{"formula": "cubic TiAg", "sg": "#221", "xc": "r2SCAN-L", "E_f [eV/atom]": 0.14, "observed": "TiAg (P4/nmm): formation enthalpy -3.199 kJ/mol, or -0.01658 eV/atom (powder, direct synthesis calorimetry)"}
{"formula": "tetragonal Hg2Cd2S3Te", "sg": "#99", "xc": "TPSS", "DOS within ~0.2 eV of EF [states/eV per atom]": 0.173}
{"formula": "K4Ta3NbO12", "sg": "Im-3m", "case": "+2% biaxial strain in the (111) plane", "xc": "r2SCAN-L", "strain-induced change in total energy [meV atom⁻¹]": 10.60, "avg. in-plane stress (+ = tension) [GPa]": 6.910}
{"formula": "monoclinic Cd2SnSe3S", "sg": "#8", "case": "+1.2% uniaxial deformation along [001]", "xc": "GLLB-SC", "computed lowest direct band-gap energy E_dir [eV]": 2.364}
{"formula": "triclinic SeS", "sg": "#1", "xc": "r2SCAN+D3(BJ)", "remark": "doubtful: it relaxed to a cell whose proportions differ from the given one's by over 8%", "electron band mass [mₑ]": 0.94}
{"formula": "tetragonal AgCu2PTe4", "sg": "#121", "xc": "MACE-MPA-0 (machine-learned potential)", "elastic stiffness c44 [GPa]": 16.46, "Poisson's ratio (Hill)": 0.357, "polycrystalline longitudinal elastic wave velocity vl [km s⁻¹]": 3.362, "polycrystalline shear wave velocity [km s⁻¹]": 1.587, "Debye temperature from elastic constants [K]": 175.7}
{"formula": "trigonal CsKTeF6", "sg": "#149", "case": "shear strain of +1.2% between the [0001] and [11-20] directions", "xc": "SCAN", "computed Eg [eV]": 4.47}
{"formula": "YbOCl", "sg": "R-3m", "case": "-3% uniaxial strain along [11-20]", "xc": "rev-vdW-DF2", "volume per atom [Å³ per atom]": 17.9}
{"formula": "Ti2Ag5", "sg": "I4/mmm", "case": "+0.75% uniaxial strain along [100]", "xc": "r2SCAN meta-GGA", "lattice parameter c [angstrom]": 28.45, "volumetric mass density [g/cc]": 8.741, "nearest-neighbor distance averaged over all atoms [angstrom]": 2.869, "d_min(Ag–first shell) [angstrom]": 2.898, "longest center-to-vertex distance in the Ag coordination polyhedron [angstrom]": 2.923, "average transverse strain [%]": -0.291}
{"formula": "tetragonal Cu2CdSnTe4", "sg": "#121", "case": "-1.2% (110) biaxial strain", "xc": "r2SCAN meta-GGA", "(110) out-of-plane strain [%]": 0.959}
{"formula": "trigonal PbGe13Si2", "sg": "#156", "xc": "PET-OMAD-S (machine-learned potential)", "B0 [GPa]": 61}
{"formula": "hexagonal WSe2", "sg": "#187", "case": "shear strain of +1.8% between the [11-20] and [1-100] directions", "xc": "r2SCAN+rVV10", "hole conductivity effective mass (directional harmonic mean) [mₑ]": 0.919, "strain-induced change in total energy [meV atom⁻¹]": 1.670, "shearing stress [GPa]": 1.391, "observed": "WSe2 (2H (Bernal-stacked) bilayer, P63/mmc): hole mass 0.38 m_e (few layers, 2 layers, scanning SET compressibility)"}
{"formula": "orthorhombic Ta5WRu6", "sg": "#71", "xc": "GGA-PBEsol", "Debye temperature from elastic constants [K]": 364.9}
{"formula": "orthorhombic YAu4Ga", "sg": "#65", "xc": "GGA-PBEsol", "volumetric mass density [g/cc]": 13.73, "nearest-neighbor distance averaged over all atoms [angstrom]": 2.720, "unit-cell parameter a [angstrom]": 5.589, "length of lattice vector b [angstrom]": 8.895, "lattice parameter c [angstrom]": 4.606, "mean radius of the first coordination shell around the gold site [angstrom]": 2.767}
{"formula": "cubic SrVS3", "sg": "#221", "case": "at the lattice parameters of SrSiS3", "xc": "DFT-LDA", "net spin moment [μB/atom]": 0.00}
{"formula": "cubic BaTiSe3", "sg": "#221", "xc": "DFT-LDA", "DOS within ~0.2 eV of EF [states/eV per atom]": 0.394}